{"formula": "InGa5As5Sb", "sg": "P3m1", "xc": "MACE-MPA-0 (machine-learned potential)", "Voigt–Reuss–Hill shear modulus [GPa]": 26.59, "Hill Young's modulus E_H [GPa]": 68.41, "C11 [GPa]": 87.98, "C12 [GPa]": 39.91, "C13 [GPa]": 26.61, "C33 [GPa]": 119.9}
{"formula": "HfMoN2", "sg": "P-6m2", "xc": "SevenNet-0 (machine-learned potential)", "Voigt–Reuss–Hill shear modulus [GPa]": 78.30, "Hill Young's modulus E_H [GPa]": 214.3, "C11 [GPa]": 340.5, "C12 [GPa]": 195.9, "C13 [GPa]": 239.5, "C33 [GPa]": 479.4}
{"formula": "NbSiC2", "sg": "P-4m2", "xc": "SevenNet-l3i5 (machine-learned potential)", "Voigt–Reuss–Hill shear modulus [GPa]": 42.05, "Hill Young's modulus E_H [GPa]": 117.2, "C11 [GPa]": 305.7, "C12 [GPa]": 109.4, "C13 [GPa]": 146.1, "C33 [GPa]": 235.8}
{"formula": "Si", "measured": "shear modulus = 67 GPa (polycrystal, 298 K), Young's modulus = 161 GPa (polycrystal, approximate value), C11 = 167.5 GPa (diamond), C12 = 63.9 GPa (diamond cubic, single crystal, 300 K, picosecond acoustics phonon imaging), C44 = 79.6 GPa (cubic, single crystal, 298 K), Poisson's ratio = 0.22 (diamond, single crystal)", "xc": "GFN1-xTB (tight binding)", "Voigt–Reuss–Hill shear modulus [GPa]": 46.84, "Hill Young's modulus E_H [GPa]": 118.5, "C11 [GPa]": 129.1, "C12 [GPa]": 61.46, "C44 [GPa]": 58.24, "isotropic Poisson ratio (VRH)": 0.265}
{"formula": "Ba2ScSbO6", "sg": "P4/mmm", "xc": "SevenNet-l3i5 (machine-learned potential)", "Voigt–Reuss–Hill shear modulus [GPa]": 83.57, "Hill Young's modulus E_H [GPa]": 204.2, "C11 [GPa]": 248.3, "C12 [GPa]": 70.55, "C13 [GPa]": 66.06, "C33 [GPa]": 203.2}
{"formula": "Ta2MoTiSi4", "sg": "Pmm2", "xc": "PET-OMAD-S (machine-learned potential)", "Voigt–Reuss–Hill shear modulus [GPa]": 53.84, "Hill Young's modulus E_H [GPa]": 146.6, "isotropic Poisson ratio (VRH)": 0.362, "longitudinal wave speed c_L in a polycrystal [km/s]": 5.389, "polycrystalline transverse sound velocity [km/s]": 2.509, "elastic-constant Debye temperature T_D [K]": 341.1}
{"formula": "ordered PbSe0.5Te0.5", "sg": "R-3m", "xc": "PET-OMat-S (machine-learned potential)", "Voigt–Reuss–Hill shear modulus [GPa]": 18.99, "Hill Young's modulus E_H [GPa]": 49.89, "C11 [GPa]": 69.30, "C12 [GPa]": 26.23, "C13 [GPa]": 38.28, "C33 [GPa]": 57.47}
{"formula": "Sc3CdC", "sg": "Pm-3m", "xc": "PET-MAD-S 1.6 (machine-learned potential)", "Voigt–Reuss–Hill shear modulus [GPa]": 76.21, "Hill Young's modulus E_H [GPa]": 179.1, "C11 [GPa]": 201.9, "C12 [GPa]": 36.86, "C44 [GPa]": 72.25, "isotropic Poisson ratio (VRH)": 0.175}
{"formula": "cubic TiC", "measured": "shear modulus = 193 GPa (298 K), Young's modulus = 450 GPa (fcc), C11 = 524.5 GPa (single crystal, 298 K), C12 = 113 GPa, C44 = 175 GPa, Poisson's ratio = 0.19 (ceramic, 298 K, hot-pressed, pulse echo overlap)", "xc": "GFN1-xTB (tight binding)", "Voigt–Reuss–Hill shear modulus [GPa]": 140.1, "Hill Young's modulus E_H [GPa]": 358.7, "C11 [GPa]": 463.1, "C12 [GPa]": 177.4, "C44 [GPa]": 138.2, "isotropic Poisson ratio (VRH)": 0.281}
{"formula": "Ga3PAs2", "sg": "Imm2", "xc": "PET-OMAD-S (machine-learned potential)", "Voigt–Reuss–Hill shear modulus [GPa]": 39.18, "Hill Young's modulus E_H [GPa]": 98.86, "isotropic Poisson ratio (VRH)": 0.262, "H_V (empirical estimate) [GPa]": 5.916, "longitudinal wave speed c_L in a polycrystal [km/s]": 4.949, "polycrystalline transverse sound velocity [km/s]": 2.812}
{"formula": "C40 TaSi2", "sg": "P6422", "measured": "shear modulus = 151 GPa (295 K, resonant ultrasound spectroscopy), Young's modulus = 337 GPa (293 K), C11 = 375.3 GPa (resonant ultrasound spectroscopy), C12 = 78.4 GPa (resonant ultrasound spectroscopy), C13 = 90.1 GPa (resonant ultrasound spectroscopy), C33 = 467.7 GPa (resonant ultrasound spectroscopy)", "xc": "PET-OMAD-S (machine-learned potential)", "Voigt–Reuss–Hill shear modulus [GPa]": 127.2, "Hill Young's modulus E_H [GPa]": 308.5, "C11 [GPa]": 338.7, "C12 [GPa]": 71.07, "C13 [GPa]": 102.8, "C33 [GPa]": 391.0}
{"formula": "BaSrHfTiO6", "sg": "P4/mmm", "xc": "MACE-MPA-0+D3(BJ) (machine-learned potential)", "Voigt–Reuss–Hill shear modulus [GPa]": 104.4, "Hill Young's modulus E_H [GPa]": 260.3, "highest phonon frequency at q = 0 for the cell used in the calculation [cm⁻¹]": 855.2, "relative energy E_rel (reference: P42/mmc ordering) [meV atom⁻¹]": -5.345}
{"formula": "HfVO4", "sg": "P-421m", "xc": "SevenNet-l3i5 (machine-learned potential)", "Voigt–Reuss–Hill shear modulus [GPa]": 83.32, "Hill Young's modulus E_H [GPa]": 220.6, "C11 [GPa]": 266.2, "C12 [GPa]": 184.3, "C13 [GPa]": 157.8, "C33 [GPa]": 349.3}
{"formula": "NaCdP", "sg": "P63mc", "xc": "PBE+D3(BJ)", "Voigt–Reuss–Hill shear modulus [GPa]": 17.19, "Hill Young's modulus E_H [GPa]": 43.81, "C11 [GPa]": 98.00, "C12 [GPa]": 41.22, "C13 [GPa]": 6.55}
{"formula": "ZrLiPb2", "sg": "P4/nmm", "xc": "PET-MAD-S 1.6 (machine-learned potential)", "Voigt–Reuss–Hill shear modulus [GPa]": 36.38, "Hill Young's modulus E_H [GPa]": 90.18, "C11 [GPa]": 117.9, "C12 [GPa]": 62.70, "C13 [GPa]": 32.99, "C33 [GPa]": 64.53}
{"formula": "CaMnIrP2", "sg": "I-4m2", "xc": "SevenNet-0 (machine-learned potential)", "Voigt–Reuss–Hill shear modulus [GPa]": 48.76, "Hill Young's modulus E_H [GPa]": 129.2, "C11 [GPa]": 210.7, "C12 [GPa]": 75.59, "C13 [GPa]": 90.56, "C33 [GPa]": 175.6}
{"formula": "wurtzite ZnTe", "sg": "P63mc", "measured": "ZnTe (F-43m): shear modulus = 23.5 GPa, Young's modulus = 61.3 GPa (bulk sample, nanoindentation)", "xc": "LDA", "Voigt–Reuss–Hill shear modulus [GPa]": 26.38, "Hill Young's modulus E_H [GPa]": 68.40, "C11 [GPa]": 93.93, "C12 [GPa]": 41.54, "C13 [GPa]": 30.27, "C33 [GPa]": 112.3}
{"formula": "MgZnSnO4", "sg": "Imma", "xc": "rigid-ion Morse (force field)", "Voigt–Reuss–Hill shear modulus [GPa]": 64.38, "Hill Young's modulus E_H [GPa]": 168.4}
{"formula": "GaAl2P3", "sg": "I-4m2", "xc": "PET-MAD-S 1.6 (machine-learned potential)", "Voigt–Reuss–Hill shear modulus [GPa]": 47.91, "Hill Young's modulus E_H [GPa]": 119.7, "C11 [GPa]": 152.7, "C12 [GPa]": 27.35, "C13 [GPa]": 58.22, "C33 [GPa]": 122.6}
{"formula": "ordered HgS0.5Te0.5", "sg": "P3m1", "xc": "PET-MAD-S 1.6 (machine-learned potential)", "Voigt–Reuss–Hill shear modulus [GPa]": 13.41, "Hill Young's modulus E_H [GPa]": 36.46, "C11 [GPa]": 60.27, "C12 [GPa]": 35.04, "C13 [GPa]": 30.29, "C33 [GPa]": 78.21}
{"formula": "Sc2GaAlO6", "sg": "Cm", "xc": "SevenNet-l3i5 (machine-learned potential)", "Voigt–Reuss–Hill shear modulus [GPa]": 59.90, "Hill Young's modulus E_H [GPa]": 154.3, "isotropic Poisson ratio (VRH)": 0.288, "longitudinal wave speed c_L in a polycrystal [km/s]": 6.983, "polycrystalline transverse sound velocity [km/s]": 3.812, "elastic-constant Debye temperature T_D [K]": 562.6}
{"formula": "CaZrNi10", "sg": "P6/mmm", "xc": "PET-OMat-S (machine-learned potential)", "Voigt–Reuss–Hill shear modulus [GPa]": 75.26, "Hill Young's modulus E_H [GPa]": 194.2, "C11 [GPa]": 246.6, "C12 [GPa]": 108.2, "C13 [GPa]": 95.24, "C33 [GPa]": 299.0}
{"formula": "In2GaP2As", "sg": "I-4m2", "xc": "r2SCAN", "Voigt–Reuss–Hill shear modulus [GPa]": 37.26, "Hill Young's modulus E_H [GPa]": 94.86, "C11 [GPa]": 127.0, "C12 [GPa]": 27.78, "C13 [GPa]": 52.55}
{"formula": "VCoGe", "sg": "P63/mmc", "xc": "MACE-MPA-0 (machine-learned potential)", "Voigt–Reuss–Hill shear modulus [GPa]": 55.24, "Hill Young's modulus E_H [GPa]": 150.8, "C11 [GPa]": 331.6, "C12 [GPa]": 210.9, "C13 [GPa]": 112.3, "C33 [GPa]": 219.5}
{"formula": "Sr2CaF6", "sg": "Immm", "xc": "SevenNet-l3i5 (machine-learned potential)", "Voigt–Reuss–Hill shear modulus [GPa]": 31.95, "Hill Young's modulus E_H [GPa]": 83.81}
{"formula": "GeZrO4", "sg": "R-3m", "xc": "MACE-MPA-0+D3(BJ) (machine-learned potential)", "remark": "doubtful: it relaxed to a cell whose proportions differ from the given one's by over 8%", "Voigt–Reuss–Hill shear modulus [GPa]": 73.07, "Hill Young's modulus E_H [GPa]": 197.4, "C11 [GPa]": 313.2, "C12 [GPa]": 169.7, "C13 [GPa]": 190.7, "C33 [GPa]": 261.8}
{"formula": "LuKTe2", "sg": "I4/mcm", "xc": "SevenNet-0 (machine-learned potential)", "Voigt–Reuss–Hill shear modulus [GPa]": 6.30, "Hill Young's modulus E_H [GPa]": 16.50, "C11 [GPa]": 21.37, "C12 [GPa]": 6.77, "C13 [GPa]": 7.26, "C33 [GPa]": 55.62}
{"formula": "In3PAs2", "sg": "P3m1", "xc": "PBE", "remark": "doubtful", "Voigt–Reuss–Hill shear modulus [GPa]": 24.50, "Hill Young's modulus E_H [GPa]": 63.45, "C11 [GPa]": 87.61, "C12 [GPa]": 38.82, "C13 [GPa]": 27.73, "C33 [GPa]": 100.5}
{"formula": "ordered Mg0.4Zn0.6O", "sg": "R3m", "xc": "SevenNet-l3i5 (machine-learned potential)", "Voigt–Reuss–Hill shear modulus [GPa]": 41.94, "Hill Young's modulus E_H [GPa]": 113.2, "C11 [GPa]": 200.9, "C12 [GPa]": 96.12, "C13 [GPa]": 79.38, "C33 [GPa]": 216.8}
{"formula": "TiN", "measured": "shear modulus = 192 GPa (cubic), Young's modulus = 450 GPa (298 K), C11 = 631 GPa (cubic), C12 = 165 GPa (cubic), C44 = 163 GPa (cubic), Poisson's ratio = 0.19 (polycrystal, 298 K)", "xc": "SevenNet-l3i5 (machine-learned potential)", "Voigt–Reuss–Hill shear modulus [GPa]": 140.2, "Hill Young's modulus E_H [GPa]": 362.3, "C11 [GPa]": 509.6, "C12 [GPa]": 180.5, "C44 [GPa]": 126.0, "isotropic Poisson ratio (VRH)": 0.292}
{"formula": "LiPbAs", "sg": "P42/mmc", "xc": "PET-MAD-S 1.6 (machine-learned potential)", "Voigt–Reuss–Hill shear modulus [GPa]": 7.67, "Hill Young's modulus E_H [GPa]": 21.44, "C11 [GPa]": 66.47, "C12 [GPa]": 21.42, "C13 [GPa]": 25.00, "C33 [GPa]": 44.86}
{"formula": "β-LiPb", "sg": "Pm-3m", "xc": "PET-MAD-S 1.6 (machine-learned potential)", "Voigt–Reuss–Hill shear modulus [GPa]": 10.25, "Hill Young's modulus E_H [GPa]": 28.05, "C11 [GPa]": 47.30, "C12 [GPa]": 29.61, "C44 [GPa]": 11.31, "isotropic Poisson ratio (VRH)": 0.368}